DFT results

When SrMn3O4 (space group P4/mmm, tetragonal) is calculated with r2SCAN+U, the total magnetic moment per atom is 0.0 μB per atom.
When calcium ferrite-type MgAl2O4 (space group Pnma) is calculated with DFT-r2SCAN, the total magnetic moment per atom is 0.0 μB per atom.
We ran r2SCAN+U on Tl2NiGeO5 (space group P-1, triclinic) and found that its total magnetic moment per atom is 0.0 μB per atom.
We ran DFT-r2SCAN on In2O (space group Cmcm, orthorhombic) and found that its total magnetic moment per atom is 0.0 μB per atom.
We ran DFT-HSE06 on Na2CuO2 (space group Cmc2_1, orthorhombic) (remark: the magnetic order is undecided) and found that its total magnetic moment per atom is 0.2 μB per atom.
We ran r2SCAN+U on NaTlRhMo2O3(PO4)3 (space group P-1, triclinic) and found that its total magnetic moment per atom is 0.0 μB per atom.
We ran DFT-r2SCAN on SrAg2SnO4 (space group P2/c, monoclinic) and found that its total magnetic moment per atom is 0.0 μB per atom.
When Ba3Mn4Zn4As4Te5 (space group P4_2/mmc, tetragonal) is calculated with r2SCAN+rVV10, the total magnetic moment per atom is 0.0 μB per atom.
When Cu2TiO4 (space group P-1) is calculated with r2SCAN+U+rVV10, the total magnetic moment per atom is 0.0 μB per atom.
When Y2CoVN4 (space group Pmmm, orthorhombic) is calculated with DFT-r2SCAN, the total magnetic moment per atom is 0.0 μB per atom.
We ran r2SCAN+rVV10 on CrSiTeO7 (space group P1) (remark: the magnetic order is undecided) and found that its total magnetic moment per atom is 0.2 μB per atom.
We ran r2SCAN+rVV10 on KV2Te2 (space group I4/mmm, tetragonal) and found that its total magnetic moment per atom is 0.0 μB per atom.
We ran DFT-r2SCAN on Nb5N2 (space group C2/c) and found that its total magnetic moment per atom is 0.0 μB per atom.
When Ba3V2O7 (space group I4/mmm, tetragonal) is calculated with r2SCAN+U, the total magnetic moment per atom is 0.0 μB per atom.
When BiRhO3 (space group Fd-3m) is calculated with DFT-r2SCAN, the total magnetic moment per atom is 0.0 μB per atom.
When Cu2ZnAs2 (space group Cmcm, orthorhombic) is calculated with r2SCAN+rVV10, the total magnetic moment per atom is 0.0 μB per atom.
When Li10MnFe6(AsO4)(PO4)7 (space group P1, triclinic) is calculated with r2SCAN+U (remark: the magnetic order is undecided), the total magnetic moment per atom is 0.1 μB per atom.
We ran r2SCAN+U on CoMn2WO6 (space group P-1) and found that its total magnetic moment per atom is 0.0 μB per atom.
We ran DFT-r2SCAN on MnGaSi (space group I4mm, tetragonal) and found that its total magnetic moment per atom is 0.0 μB per atom.
We ran DFT-r2SCAN on ordered Ga0.8Al0.2As (space group R3m, rhombohedral) and found that its total magnetic moment per atom is 0.0 μB per atom.
When Ba2Sm2MnFe3O11 (space group P1) is calculated with DFT-r2SCAN (remark: 4f moments left out; the magnetic order is undecided), the total magnetic moment per atom is 0.2 μB per atom.
When Ca5Cu4S7 (space group P6_3/mmc, hexagonal) is calculated with DFT-r2SCAN, the total magnetic moment per atom is 0.0 μB per atom.
We ran DFT-r2SCAN on MnCoGa2 (space group I4/mmm) and found that its total magnetic moment per atom is 0.0 μB per atom. Measurements on MnCoGa2 (Fm-3m) find a saturation moment per atom of 0.335 μB (5 K, magnetometry).
When La7Zr5Os3O28 (space group R-3m, rhombohedral) is calculated with DFT-r2SCAN, the total magnetic moment per atom is 0.0 μB per atom.
When ScPtAs (space group Pnma, orthorhombic) is calculated with r2SCAN+rVV10, the total magnetic moment per atom is 0.0 μB per atom.
When Ac5Ge8 (space group Ama2, orthorhombic) is calculated with DFT-HSE06, the total magnetic moment per atom is 0.0 μB per atom.
We ran DFT-r2SCAN on TiFe2B4 (space group Immm, orthorhombic) (remark: the magnetic order is undecided) and found that its total magnetic moment per atom is 0.6 μB per atom.
When Sn2VO4F (space group P2_1/c, monoclinic) is calculated with r2SCAN+rVV10, the total magnetic moment per atom is 0.0 μB per atom.
When LiBaLa5Mo2Tc3O18 (space group P1, triclinic) is calculated with DFT-HSE06, the total magnetic moment per atom is 0.1 μB per atom.
When PdGeF6 (space group Fm-3m) is calculated with DFT-HSE06, the total magnetic moment per atom is 0.0 μB per atom.
When TlAgCd6O8 (space group Fm-3m, cubic) is calculated with DFT-r2SCAN, the total magnetic moment per atom is 0.0 μB per atom.
When Li2TiF6 (space group P-31c) is calculated with DFT-r2SCAN, the total magnetic moment per atom is 0.0 μB per atom.